First-principles data

formula & symmetry & case & method & remark & top zone-centre optical mode [cm-1] & lab value \\
\hline
Sr$_3$Sb$_2$O$_8$ & #166 & - & DFT (PBEsol) & without LO-TO splitting & 807 & - \\
V3PtB4 & Pmmm & - & PET-OMAD-S (machine-learned potential) & without LO-TO splitting & 893 & - \\
Li$_4$RhAg$_3$ & #166 & - & PET-MAD-S 1.6 (machine-learned potential) & without LO-TO splitting & 429 & - \\
Pt$_7$In$_3$ & #12 & - & SevenNet-0 (machine-learned potential) & without LO-TO splitting & 153 & - \\
CaTiSiGeO$_7$ & #1 & - & MACE-MPA-0+D3(BJ) (machine-learned potential) & without LO-TO splitting & 906 & - \\
Cs$_4$Cu$_2$PSb & #38 & - & DFT (r2SCAN) & without LO-TO splitting & 359 & - \\
CsCuBr$_2$I & #139 & - & GAM & without LO-TO splitting & 239 & - \\
Al5SiS4 & I4/m & - & DFT (PBEsol) & without LO-TO splitting & 394 & - \\
C$_3$H$_5$N$_3$O$_4$ & #9 & - & rVV10 & without LO-TO splitting & 3246 & highest zone-centre phonon = 3142 cm⁻¹ (infrared) \\
Ti$_3$Mo$_4$ & #139 & - & DFT (PBEsol) & without LO-TO splitting & 272 & - \\
ordered Ta$_{0.5}$Nb$_{0.5}$N & #44 & -3% (001) biaxial strain, out-of-plane dimension fixed & DFT (PBEsol) & without LO-TO splitting & 635 & - \\
CaMgPF & P4/nmm & - & rev-vdW-DF2 & without LO-TO splitting & 404 & - \\
Ca6Y2O & Fm-3m & - & DFT (PBEsol) & without LO-TO splitting & 219 & - \\
CuN2 & R-3m & on the lattice of CuO2 & rev-vdW-DF2 & without LO-TO splitting & 548 & - \\
Hg4SSe3 & P3m1 & - & DFT (PBEsol) & without LO-TO splitting & 246 & - \\
Sr$_2$Pt$_3$LiAs$_4$ & #115 & - & hybrid DFT (HSE06) & without LO-TO splitting & 383 & - \\
AgAlTiO$_4$ & #82 & - & MACE-MPA-0 (machine-learned potential) & without LO-TO splitting & 878 & - \\
Ba$_2$TaO$_4$ & #139 & - & DFT (PBEsol) & without LO-TO splitting & 551 & - \\
CdHgZn$_2$Te$_4$ & #6 & - & Stillinger-Weber (force field) & without LO-TO splitting & 266 & - \\
C$_2$H$_9$N$_4$O$_4$As & #9 & pressure: 0.5 GPa & rVV10 & without LO-TO splitting & 3415 & - \\
HgSbP & #160 & - & SevenNet-0 (machine-learned potential) & doubtful: it relaxed to a cell whose proportions differ from the given one's by over 8%; without LO-TO splitting & 296 & - \\
RuCu$_3$Al$_4$ & #123 & - & HSE12s & without LO-TO splitting & 333 & - \\
Pb2Hg2S3Te & Pmmm & - & SevenNet-l3i5 (machine-learned potential) & without LO-TO splitting & 234 & - \\
AsSeBr & #156 & - & rev-vdW-DF2 & without LO-TO splitting & 255 & - \\